Calculated properties

Formula, Space group, Theory, Result, experiment
AuPS, "Pnma, orthorhombic", DFT (r2SCAN), volume 21.6 Å³ per atom, -
Ta2WCo3Ga2As, C222, hybrid DFT (HSE06), calculated least direct gap 1.01 eV, -
KLuO₂, "R-3m, rhombohedral", "an estimate of Ce³⁺'s light (PBEsol ΔSCF and a learned potential's force constants, scaled to measurement)", estimated energy of Ce³⁺'s 5d-4f emission 2.19 eV, -
vanadium pentoxide, "P4/nmm, tetragonal", r2SCAN+U, formation energy -2.29 eV per atom, V2O5 (Pmmn): formation enthalpy = -373 kcal/mol (298 K)
CaF₆Sr₂, "P3₁12, trigonal", "a hybrid's calculation of manganese's light (HSE06 ΔSCF on r2SCAN+U's structure, scaled to measurement)", energy of Mn²⁺'s emission 2.42 eV, -
La2Zn4ThO4S5, P-4m2, DFT (r2SCAN), calculated band gap 2.86 eV, -
S₃Sc₂Tl, "P-3m1, trigonal", r2SCAN+rVV10, volume 21.6 Å³ per atom, -
AlCsP₄Si₃, "P2₁/m, monoclinic", vdW-DF-cx, density 2.66 g/cm³; energy above competing phases 31 meV/atom, -